DFT results

| Compound | System | Functional | Calculated VBM–CBM gap [eV] | experiment |
|---|---|---|---|---|
| zinc-blende ZnTe | at 2 gigapascals | GW (G0W0@PBE) | 1.98 | ZnTe (F-43m) at ambient pressure: band gap 2.39 eV (2 K) |